## SrSbP (space group P4/nmm), +2.4% biaxial strain in the (001) plane, other dimensions held
DFT-PBEsol results
energy difference ΔE with respect to the unstrained lattice: 12.29 meV per atom
average in-plane stress (tensile positive): 2.751 GPa

## Bi3SbTe6, two-dimensional (2D) nanosheet
DFT (LDA) results
electron affinity: 4.77 eV

## BiSb3Se3Te3 (space group R3m, #160)
SevenNet-0+D3(BJ) (machine-learned potential) results
lowest zone-center optical phonon frequency (negative if imaginary): 15.34 cm^-1

## LaTiO2S (space group P4/mmm, #123)
DFT-PBEsol results
average volume per atom: 14.8 Å^3/atom

## WTiSe4, two-dimensional (2D) nanosheet
DFT-PBEsol results
work function Φ: 5.51 eV

## CdCl2-type CoCl2 (space group R-3m, #166), -0.75% biaxial strain parallel to (0001)
rev-vdW-DF2 results
remark: without LO-TO splitting
maximum zone-center phonon frequency (no LO-TO splitting): 258 cm^-1

## r-BN
GW (G₀W₀@PBE) results
calculated lowest direct bandgap: 6.409 eV
lab value: BN (hexagonal (h-BN), P63/mmc): smallest direct gap 6.45 eV (film, doped, 300 K, photocurrent excitation spectroscopy)

## SnGe2SiO8 (space group C2, #5), -3% biaxial strain parallel to (100)
rigid-ion Morse (force field) results
average in-plane stress (tensile positive): -0.359 GPa

## CdZn2Se3 (space group P3m1, #156), P3m1 ordering, 33% unlike pairs
MACE-MPA-0+D3(BJ) (machine-learned potential) results
formation enthalpy: -0.63 eV/atom

## CrVO4-type PVO4, antiferromagnetic order between adjacent (001) planes
DFT (LDA) results
remark: doubtful: it includes the strain energy of another functional's geometry
ΔE with respect to the FM-initialized state: -19.75 meV per V atom

## B2 RuTa (space group Pm-3m, #221)
DFT (LDA) results
electronic DOS in a window of about ±0.2 eV centered on the Fermi energy: 1.498 states/eV per atom
mean magnitude of the group velocity on the Fermi surface: 3.609 10⁵ m/s

## Al2TaNbO8 (space group Cm), -3% uniaxial strain along [010]
DFT-PBEsol results
energy difference ΔE with respect to the unstrained lattice: 10.25 meV per atom
longitudinal stress in uniaxial tension (+) or compression (−): -9.031 GPa

## ordered CdS0.375Te0.625 (space group P3m1, #156), +1% uniaxial strain parallel to [0001]
SCAN results
calculated lowest direct bandgap: 0.318 eV

## ordered Si0.5Ge0.5 (space group Cm, #8), -2% biaxial strain parallel to (010)
HSE06@PBE results
calculated lowest direct bandgap: 0.987 eV

## monoclinic wolframite ScNbO4, +2% biaxial strain parallel to (001)
DFT (r2SCAN) results
average volume per atom: 12.0 Å^3/atom

## KLiTe (space group P4/nmm), +1.5% biaxial strain in the (001) plane
DFT-PBEsol results
remark: doubtful
hole effective mass m_h* harmonically averaged over directions: 0.618 mₑ

## Ga6Te3Se2S, sheet, +1.5% uniaxial strain along a shortest lattice vector
DFT-PBE results
calculated lowest direct bandgap: 1.047 eV

## W2MoS6, two-dimensional (2D) nanosheet, uniaxially strained in-plane by +0.8%, normal to a shortest lattice vector
Stillinger-Weber (force field) results
energy difference ΔE with respect to the unstrained lattice: 0.640 meV per atom
2D uniaxial stress σ (positive in tension): 0.903 N/m

## AsTe (space group Fm-3m), -1% biaxial strain in the (001) plane
DFT (LDA) results
average volume per atom: 24.0 Å^3/atom

## ordered Ta0.25Nb0.75N (space group P-6m2, #187), -0.75% uniaxial strain parallel to [0001]
DFT-PBEsol results
average volume per atom: 10.6 Å^3/atom

## InAl3O6 (space group Cm)
PW91 results
remark: doubtful: it includes the strain energy of another functional's geometry
formation enthalpy: -2.70 eV/atom

## PdNiGe2 (space group Pmc2_1, #26), -4.5% biaxial strain parallel to (001)
DFT (r2SCAN) results
lattice constant a: 3.345 Å
length of lattice vector b: 5.800 Å
unit-cell edge length c: 5.864 Å
crystal density: 9.061 g/cm³
average distance from each atom to its closest neighbor: 2.390 Å
shortest bond length from Ge to its first coordination sphere: 2.361 Å

## AlTaO4 (space group Cmmm, #65), [100], [001] shear strain component = +5.4%
WC results
lowest zone-center optical phonon frequency (negative if imaginary): 97.15 cm^-1

## Au2Sn (space group P6_3/mmc, #194)
DFT (LDA) results
calculated E_gap: 0.00 eV